Computed values

At the HSE level, an O-for-N substitution (ON) (next to 1 Al, 2 Ga and 1 Sc) in ScGaAl2N4 (No. 6) (+1.6% biaxial strain in the (001) plane ({10-10} of the parent hexagonal lattice), 12.5% O doping) shows a calculated largest energy gap near the Fermi level of 3.191 eV and a calculated energy separation between the highest filled and lowest empty states of 0.000 eV.
According to r²SCAN, As substituting for P in AlGa3P4 (P-42m) (under +2.4% of biaxial strain in the (001) plane, 1 in 16) has a calculated largest energy gap near the Fermi level of 1.529 eV and a calculated energy separation between the highest filled and lowest empty states of 1.529 eV.
According to PBEsol+D3(BJ), a F-for-O substitution (FO) in α-quartz silica (1 out of 18) has a calculated largest energy gap near the Fermi level of 2.702 eV and a calculated energy separation between the highest filled and lowest empty states of 1.490 eV. Experiment gives undoped SiO2 (quartz, P3121) a band gap of 9.0 eV (approximate).
At the r2SCAN+D3(BJ)-ATM level, a neutral Ga monovacancy (VGa) in Cu2GaAlO4 (No. 164) (32-site supercell) shows a calculated largest energy gap near the Fermi level of 1.459 eV and a calculated energy separation between the highest filled and lowest empty states of 0.000 eV. As measured, undoped CuAl0.5Ga0.5O2 (alloy, R-3m) has a band gap of 2.84 eV (optical absorption).
At the r²SCAN level, Cl substituting for O in Y2O3 (R-3c) (1 in 18) shows a calculated largest energy gap near the Fermi level of 4.938 eV and a calculated energy separation between the highest filled and lowest empty states of 0.000 eV. Experiment gives undoped Y2O3 (Ia-3) a band gap of 5.6 eV (approximate).
According to PBEsol+D3, a neutral P-on-As antisite defect (PAs) (site 2 of 5) in In5AlPAs5 (No. 1) (24-site supercell) has a calculated largest energy gap near the Fermi level of 0.238 eV and a calculated energy separation between the highest filled and lowest empty states of 0.238 eV.
According to HSE06@PBE, a neutral He interstitial in GeSi3O8 (Cmmm) (24-atom cell) has a calculated largest energy gap near the Fermi level of 6.096 eV and a calculated energy separation between the highest filled and lowest empty states of 6.096 eV.
At the r²SCAN level, a neutral Ba monovacancy (VBa) in cubic double perovskite barium magnesium tungstate (30-site supercell) (remark: doubtful) shows a calculated largest energy gap near the Fermi level of 3.126 eV.
At the r2SCAN+rVV10 level, a Cd-for-Ga substitution (CdGa) (site 2 of 4) in Ga6P5N (No. 8) (1 out of 18) shows a calculated largest energy gap near the Fermi level of 0.415 eV and a calculated energy separation between the highest filled and lowest empty states of 0.000 eV.
According to HSE, a neutral In monovacancy (VIn) in In2GaAlO6 (No. 187) (30-site supercell) has a calculated largest energy gap near the Fermi level of 2.378 eV, a calculated energy separation between the highest filled and lowest empty states of 0.000 eV, a net magnetic moment of the simulation cell (spin only) of 3 μ_B and a highest spin moment of any atom of 0.384 μ_B.
According to GGA-PBEsol, a neutral As vacancy (next to 2 Al and 2 In) in InGaAlAs3 (Imm2) (30-atom cell) (remark: doubtful: the moment doesn't fit the electron count, so bands are partly filled on this k-mesh) has a calculated largest energy gap near the Fermi level of 0.535 eV and a calculated energy separation between the highest filled and lowest empty states of 0.000 eV.
According to LDA, Ba2TiSnO6 (No. 225) has a calculated largest energy gap near the Fermi level of 3.136 eV and a calculated energy separation between the highest filled and lowest empty states of 3.136 eV.